Simulation summary

At the DFT (PBE) level, the (001) surface of GeSi3 (space group Cmcm) (3.9 Å film, hydrogen-capped) shows a surface formation energy with respect to the bulk and H2 molecules of 0.165 J m-2.

At the DFT (PBEsol) level, a neutral Si vacancy (site 3 of 3) in Ge3Si3N8 (space group Pm) (28-atom cell) (remark: doubtful) shows a largest local spin magnetic moment μ_spin of 0.333 Bohr magnetons.

At the DFT (PBEsol) level, the (001) surface of Ni2GeSi (space group P21) (9.2 Å film) shows an E_vac − EF of 4.61 eV.

According to DFT (PBEsol), Ga_Si (3-fold site) in Si2CGe (space group P3m1, No. 156) (1 out of 18) has a substitutional energy of -1.03 eV.

According to DFT (r2SCAN), a (001)-oriented surface of B1 TaC (thickness t = 11.2 Å) has an E_vac − EF of 3.55 eV. When the (001) surface of TaC (Fm-3m) is measured, the work function is 4.3 eV ((001) face, experiment quoted from Aizawa).

At the RPBE level, a sheet of WMoO6 (space group Pmc21) (1 layer) shows a calculated energy gap of 1.20 eV.

At the DFT (PBEsol) level, a (001)-oriented surface of B20 CoSi (space group P213, No. 198) (thickness t = 11.0 Å) shows an average nearest-neighbor distance of 2.291 angstrom, a slab thickness between the outermost nuclei of 9.475 angstrom and a shortest interatomic distance d_min of 2.266 angstrom.

At the DFT (PBEsol) level, a (11-20)-oriented surface of Al2BAs3 (space group P3m1, No. 156) (thickness t = 7.6 Å) shows an ionization potential of 5.21 eV.

At the DFT (PBE) level, MgCd2SeTe2 (space group P3m1, No. 156) shows a calculated Eg^dir of 0.496 eV.

According to PBE+D2, GeCSi6 (space group R3, No. 146) (remark: doubtful: it includes the strain energy of another functional's geometry) has an enthalpy of mixing ΔH_mix from the R-3 end members GeSi3 and CSi3 of 87.07 meV atom⁻¹.

At the DFT (PBE) level, a (001)-cut slab of ZnMg2O3 (approx. thickness: 9 Å, orientation: {110} (parent cubic basis), substitution: Ca for outermost Mg) shows a calculated energy gap of 1.34 eV.

According to DFT-LDA, RhRu3 (space group Cmcm, No. 63) has a DOS within ~0.2 eV of EF of 1.047 states/eV per atom.

According to DFT (r2SCAN), Si5C (space group I-4m2, No. 119) has an a of 3.580 angstrom and a unit-cell edge length c of 15.43 angstrom.

At the DFT-LDA level, a (10-10)-oriented surface of MoVAs2 (space group P-3m1, No. 164) (thickness t = 11.4 Å) shows a DOS within ~0.2 eV of EF of 0.798 states/eV per atom.

According to r2SCAN+D3(BJ), a sheet of In6TeSe3S2 (remark: doubtful) has an ionization potential of 6.38 eV.

At the HSE06@PBE level, a two-dimensional crystal of BiSb3Se2Te4 (space group Pm, No. 6) (1-layer) (remark: doubtful) shows an ionization potential of 5.22 eV.

According to LAK, Al4AsP2Sb (space group Cm, No. 8) (remark: doubtful: it includes the strain energy of another functional's geometry) has an enthalpy of mixing ΔH_mix from the Cm end members Al4As3Sb and Al4P3Sb of -1.165 meV atom⁻¹.

According to HSE06@PBE, a (11-20)-oriented surface of Cd2SeTe (space group R3m, No. 160) (thickness t = 4.5 Å) has an EA of 3.35 eV.

According to MACE-MPA-0 (machine-learned potential), a two-dimensional crystal of ZnCaMg4Cl12 has a formation energy of -1.93 eV/atom.

At the DFT (PBEsol) level, the (110) surface of zinc-blende InP (space group F-43m) (16.9 Å film) (remark: doubtful: it includes the strain energy of another functional's geometry) shows a specific surface energy of 0.67 J m-2. Experimentally, it has a surface energy of 0.86 J/m² (single crystal, (110) face, indentation bend fracture).

At the PET-MAD-S 1.6 (machine-learned potential) level, a (11-20)-oriented surface of hcp Hf (thickness t = 8.0 Å) shows a specific surface energy of 2.09 J m-2.

According to DFT-LDA, a (110)-oriented surface of chalcopyrite-type LiPN2 (thickness t = 9.7 Å) has an EA of 3.52 eV.

According to DFT (PBE), Au_Ir in Al2CuIr (space group P63mc, No. 186) (1 out of 8) has a DOS within ~0.4 eV of EF of 0.364 states/eV per atom.

According to DFT (PBE), Hf_Ti in Al9NbTi2 (space group C2/m, No. 12) (1 out of 6) has a DOS within ~0.4 eV of EF of 0.337 states/eV per atom.

According to HSE06+D3(BJ), Sb_As (next to 4 Ga) in AlGa2InAs4 (space group R3m, No. 160) (1 out of 16) has a calculated width of the largest electronic gap close to EF of 0.765 eV and a calculated electronic gap between occupied and empty levels of 0.765 eV.

At the rev-vdW-DF2 level, RuB2 (space group Pmmn) shows a DOS within ~0.4 eV of EF of 0.256 states/eV per atom.

According to DFT-LDA, a (010)-oriented surface of In2SbBi (space group P21/m, No. 11) (thickness t = 4.8 Å) (remark: doubtful) has a DOS within ~0.2 eV of EF of 0.215 states/eV per atom.

At the PBEsol+D3 level, a (100)-oriented surface of MgNa2Cl4 (space group Pbam, No. 55) (thickness t = 6.9 Å) shows an EA of 2.32 eV.

At the MACE-MPA-0 (machine-learned potential) level, Pd3Ir (space group Pm-3m, No. 221) shows a formation energy of 0.15 eV/atom.

At the DFT (r2SCAN) level, Cu substituting for Au in Nb3Au (space group Pm-3n) (1 in 8) (remark: doubtful: it includes the strain energy of another functional's geometry) shows a substitutional energy of 0.67 eV.

At the PBE+D3(BJ) level, a two-dimensional crystal of PtSnSe4 (space group C2/m, No. 12) (1-layer) shows a cleavage energy Ecl of 0.43 J m-2.

At the PET-OMat-S+D3(BJ) (machine-learned potential) level, Ti2N2ClBr (space group R3m, No. 160) shows a bulk modulus B0 of 53 GPa.